Simulation summary

Compound & Space group & Case & Theory & Remark & Energy of formation [eV/atom] & expt. \\
\hline
RuPd$_{3}$Ni$_{2}$Si$_{3}$ & Amm2, No. 38 & - & HSE & - & -0.67 & - \\
ZnMgSe$_{2}$ & P1, No. 1 & - & HSE & - & -1.13 & - \\
Al$_{4}$Ti$_{3}$C$_{6}$ & R$\bar{3}$m, No. 166 & - & r²SCAN & - & -0.57 & - \\
Sr2MgIn3 & Cm & - & GAM & doubtful: it includes the strain energy of another functional's geometry & -0.07 & - \\
Ti$_{4}$NiAl$_{5}$ & P4/mmm, No. 123 & - & r²SCAN & - & -0.51 & - \\
Cu$_{3}$GeS$_{4}$ & Pmn2$_{1}$, No. 31 & - & MACE-MPA-0 (machine-learned potential) & - & -0.34 & - \\
Al2BiO5 & C2/c & - & GGA-PBEsol & - & -2.23 & - \\
TaNbNi$_{3}$ & P4mm, No. 99 & - & r2SCAN+rVV10 & doubtful: it includes the strain energy of another functional's geometry & -0.24 & - \\
Co$_{5}$Ni$_{3}$Fe$_{2}$ & Amm2, No. 38 & - & HSE & doubtful: it includes the strain energy of another functional's geometry & -0.03 & - \\
NbNi$_{7}$ & Fm$\bar{3}$m, No. 225 & - & r²SCAN & doubtful & -0.05 & - \\
CaMgZnSi$_{2}$ & I$\bar{4}$m2, No. 119 & - & GGA-PBEsol & - & -0.31 & - \\
In$_{3}$Ga$_{2}$AlP$_{6}$ & Pm, No. 6 & - & rSCAN & doubtful: it includes the strain energy of another functional's geometry & -0.48 & - \\
Ta4V5 & I4/mmm & - & GGA-PBEsol & - & 0.04 & - \\
Hf$_{3}$NiO & Cmcm, No. 63 & - & r2SCAN+rVV10 & doubtful: it includes the strain energy of another functional's geometry & -1.40 & - \\
MnCd7SeTe7 & Pmm2 & - & SevenNet-0 (machine-learned potential) & - & -0.46 & - \\
Mn$_{2}$Pt$_{3}$ & I4/mmm, No. 139 & - & BEEF-vdW & not the ground state; doubtful: it includes the strain energy of another functional's geometry & -0.34 & - \\
FeIr$_{2}$ & Fmmm, No. 69 & - & PET-OMat-S (machine-learned potential) & - & -0.04 & - \\
Sr$_{2}$LiAuP$_{2}$ & Pmm2, No. 25 & - & SCAN+rVV10 & doubtful: it includes the strain energy of another functional's geometry & -1.07 & - \\
Mn3Fe3Ga2 & Pmmm & - & MACE-MPA-0 (machine-learned potential) & - & -0.08 & - \\
CaLa2HfO6 & R-3 & - & GGA-PBEsol & - & -3.49 & - \\
PdCoNi$_{4}$ & Pmmm, No. 47 & - & r²SCAN & - & 0.02 & - \\
RaSr$_{2}$Hg$_{6}$As$_{6}$ & P$\bar{3}$1m, No. 162 & - & PET-MAD-S 1.6 (machine-learned potential) & - & -0.45 & - \\
Ni$_{3}$AgCuGa$_{3}$ & Pmm2, No. 25 & - & SevenNet-0 (machine-learned potential) & - & -0.15 & - \\
ScNiNSe & P4/mmm, No. 123 & - & RPA@PBEsol & doubtful: it includes the strain energy of another functional's geometry & -0.68 & - \\
Cd$_{2}$Pb$_{4}$I$_{11}$Br & Pm, No. 6 & - & r2SCAN+rVV10 & - & -1.00 & - \\
SrWF$_{6}$ & Fm$\bar{3}$m, No. 225 & input structure in space group I4/m & vdW-DF-cx & - & -2.95 & - \\
TaNbRu$_{2}$Co$_{2}$ & Imm2, No. 44 & - & PET-OMat-S (machine-learned potential) & - & -0.12 & - \\
Co$_{2}$PdNi$_{6}$ & C2/m, No. 12 & - & r²SCAN & - & 0.02 & - \\
Co$_{2}$Ag & I4/mcm, No. 140 & - & MACE-MPA-0 (machine-learned potential) & - & 0.74 & - \\
MgZnC & P$\bar{4}$3m, No. 215 & - & r²SCAN & - & 0.32 & - \\
FrKNaSb & P$\bar{3}$m1, No. 164 & - & PET-MAD-S 1.6 (machine-learned potential) & - & -0.54 & - \\
TlCuSe & P6$_{3}$/mmc, No. 194 & - & BEEF-vdW & - & -0.28 & TlCuSe (P4/nmm): formation enthalpy = -81.37 kJ/mol (298 K, EMF of cells with a Cu+ solid electrolyte) \\